Y2Co5P2 (space group P4/mmm), biaxially strained by -1.5% in the (001) plane / SevenNet-0 (machine-learned potential) / cell volume per atom 14.0 Å3/atom
Co4AgTi5 (space group P4/mmm) / r2SCAN (remark: doubtful; without LO-TO splitting) / maximum zone-center phonon frequency (no LO-TO splitting) 328 cm⁻¹
ordered CdSe0.5Te0.5 (space group P3m1) / PBEsol / v_t (polycrystal) 1.565 km/s / θ_D^el 166.7 K
TaTi2Si3C6 (space group P3m1) / PBEsol / cell volume per atom 11.8 Å3/atom
Ca2WInO6 (space group Fm-3m), at 6 GPa / LDA / computed bandgap 0.00 eV
AgCuSn (space group I4/mmm) / SCAN (remark: doubtful: it includes the strain energy of another functional's geometry) / ΔH_f 0.07 eV atom⁻¹
Lu3NbO7 (space group Pnma) / r2SCAN (remark: doubtful) / electron effective mass m* 2.49 m₀
HfZr4C4N (space group I4/mmm) / PBEsol / cell volume per atom 12.5 Å3/atom
orthorhombic SiS2, biaxially strained by -4.5% in the (010) plane / rev-vdW-DF2 / median optical transition energy 7.042 eV / E_strained − E_unstrained 20.31 meV per atom / average in-plane normal stress (+ tensile, − compressive) -3.001 GPa
Ba2Cu4Zn3Ga (space group P-4m2) / SevenNet-0 (machine-learned potential) / minimum optical phonon frequency ω_min at the Γ point (imaginary modes negative) 11.45 cm⁻¹
SbAsTe3 (space group P2_1/m) / PET-OMat-S (machine-learned potential) / minimum optical phonon frequency ω_min at the Γ point (imaginary modes negative) 33.93 cm⁻¹
C16H8N2 (space group P-1), at 0.5 GPa / r2SCAN+D3(BJ) / cell volume per atom 9.7 Å3/atom; vs experiment: C16H8N2 (P-1) at ambient pressure: volume 10.38 Å³/atom (103 K, diffraction)
Ba3Sc2Cr2As2O5 (space group I4/mmm), -3% biaxial strain in the (100) plane, other dimensions held / r2SCAN / electronic DOS in a window of about ±0.4 eV centered on the Fermi energy 0.256 states/eV per atom / largest on-site spin moment 3.344 μ_B / average in-plane normal stress (+ tensile, − compressive) -6.323 GPa
PbGeTe6 (space group P4/mmm), biaxially strained by +0.8% in the (110) plane / r2SCAN / cell volume per atom 31.9 Å3/atom
AlCu5 (space group P2/m) / vdW-DF2 / electronic DOS in a window of about ±0.2 eV centered on the Fermi energy 0.297 states/eV per atom
C4H8N12Se6 (space group P2_1/c) / HSE06+D3(BJ) / computed smallest direct gap 0.247 eV
CsLi2I3 (space group P-4m2) / SevenNet-0 (machine-learned potential) / bulk modulus K 11 GPa
Pr2O2Te (space group P-3m1) / WC / computed bandgap 0.00 eV; vs experiment: Pr2O2Te (I4/mmm): band gap 2.6 eV (powder, diffuse reflectance)
LaPd4Al3 (space group C2/m), biaxially strained by -2% in the (0001) plane / PBEsol (remark: doubtful: it relaxed to a cell whose proportions differ from the given one's by over 8%) / electronic DOS in a window of about ±0.2 eV centered on the Fermi energy 0.507 states/eV per atom / E_strained − E_unstrained 9.903 meV per atom / average in-plane normal stress (+ tensile, − compressive) -4.631 GPa
PtCo3Ga4 (space group R3), ↑↓↑↓ spin stacking of (0001) planes / SOGGA / electronic DOS in a window of about ±0.4 eV centered on the Fermi energy 0.925 states/eV per atom / largest on-site spin moment 0.000 μ_B
Na2La2SbCl5 (space group I4/mmm), at 1 GPa / GW (G0W0@r2SCAN) / computed smallest direct gap 0.364 eV
AlB2-type CrB2, +2% biaxial (0001) strain at constant perpendicular cell length / vdW-DF2 / electronic DOS in a window of about ±0.2 eV centered on the Fermi energy 0.762 states/eV per atom / average v_F 2.776 10⁵ m/s / spin polarization ratio near the Fermi energy 44.19 % / largest on-site spin moment 1.447 μ_B; vs experiment: CrB2 (P6/mmm): ordered moment 0.5 μB (for Cr, in a cycloidal order, by neutron scattering, on a very thin sample)
body-centered tetragonal In / PBEsol (remark: doubtful: the cell's symmetry or starting geometry may have kept it from a lower structure) / C11 55.36 GPa / C12 40.20 GPa / C13 44.60 GPa / C33 50.10 GPa / C44 11.91 GPa; vs experiment: C11 45.35 GPa (bct, single crystal, 300 K), C12 40.06 GPa (bct, single crystal, 300 K), C13 40.5 GPa (single crystal, 293 K), C33 44.3 GPa (tetragonal, single crystal, 300 K, adiabatic), C44 6.55 GPa (single crystal, 293 K)
Cu2ZnGeTe4 (space group C2) / BLYP / computed bandgap 0.00 eV